First-principles data

| Crystal | Symmetry | Theory | Cell volume per atom [Å3/atom] | measured |
|---|---|---|---|---|
| WC-type niobium nitride | - | SOGGA | 10.6 | volume 10.44 Å³/atom (diffraction) |
| Pt$_8$W | I4/mmm, tetragonal | r2SCAN | 15.3 | - |
| Fe2Rh8PtAuGa4 | I4/mmm | PET-OMat-S (machine-learned potential) | 14.3 | - |
| LaFeCoB2 | I-4m2 | HSE06 | 13.3 | - |
| L12 Pd$_3$V | - | r2SCAN | 14.6 | Pd3V (I4/mmm): volume 14.34 Å³/atom (diffraction) |
| Au$_4$HfV | P4/mmm, tetragonal | PET-OMat-S (machine-learned potential) | 17.8 | - |
| AlNiW | Cmmm, orthorhombic | r2SCAN | 13.5 | - |
| S$_4$Se$_4$UZr$_3$ | Pm, monoclinic | MACE-MPA-0 (machine-learned potential) | 19.7 | - |
| NiPtY | P$\bar{6}$2m, hexagonal | r2SCAN | 17.4 | - |
| MgPb$_2$S$_4$Sn | P$\bar{1}$, triclinic | HSE06 | 23.9 | - |
| FeO | Fm-3m | SevenNet-l3i5 (machine-learned potential) | 10.2 | volume 10.12 Å³/atom (298 K, diffraction) |
| LuO$_6$ScY$_2$ | P2$_1$/c, monoclinic | r2SCAN | 12.9 | - |
| Sr3InO | Pm-3m | SevenNet-l3i5 (machine-learned potential) | 28.9 | - |
| CrPdV$_2$ | Ama2, orthorhombic | SevenNet-l3i5 (machine-learned potential) | 13.5 | - |
| C$_2$TaW | P$\bar{6}$m2, hexagonal | PET-MAD-S 1.6 (machine-learned potential) | 11.0 | - |
| LiBaSr3Bi3O12 | R-3m | HSE06 | 14.6 | - |